{"formula": "MoTcCl7", "sg": "P21/c", "xc": "r2SCAN+U+rVV10", "magnetic moment [μB/atom]": 0.0}
{"formula": "NbOI2", "sg": "C2", "xc": "HSE06", "computed minimum vertical gap between the valence and conduction bands [eV]": 1.76}
{"formula": "rhombohedral RbInH", "sg": "No. 166", "xc": "HSE06", "volumetric mass density [g/cm^3]": 3.86, "energy relative to competing phases [meV atom⁻¹]": -9}
{"formula": "trigonal CdRuBr₆", "sg": "No. 149", "xc": "r2SCAN+rVV10", "largest site-resolved magnetic moment [μB]": 1.32, "Js [T]": 0.00, "lowest energy among non-FM spin configurations, referenced to FM [meV per magnetic atom]": -7.9}
{"formula": "tetragonal BaRhSbF", "sg": "No. 129", "case": "ISPIN = 1", "xc": "r2SCAN", "average volume per atom [A^3/atom]": 23}
{"formula": "tetragonal SrZn₂P₂", "sg": "No. 139", "xc": "HSE06", "computed minimum vertical gap between the valence and conduction bands [eV]": 1.36, "observed": "SrZn2P2 (P-3m1): smallest direct gap = 1.89 eV (powder, diffuse reflectance)"}
{"formula": "TlPd2Te3", "sg": "P-3m1", "xc": "r2SCAN", "Fermi-level density of states normalized to its average on the emptier side": 0.13, "mean DOS on the emptier side of the Fermi level [per eV per atom]": 0.47}
{"formula": "rhombohedral PbMnO₃", "sg": "No. 166", "xc": "r2SCAN+U", "largest site-resolved magnetic moment [μB]": 2.58, "Js [T]": 0.52, "lowest energy among non-FM spin configurations, referenced to FM [meV per magnetic atom]": 3}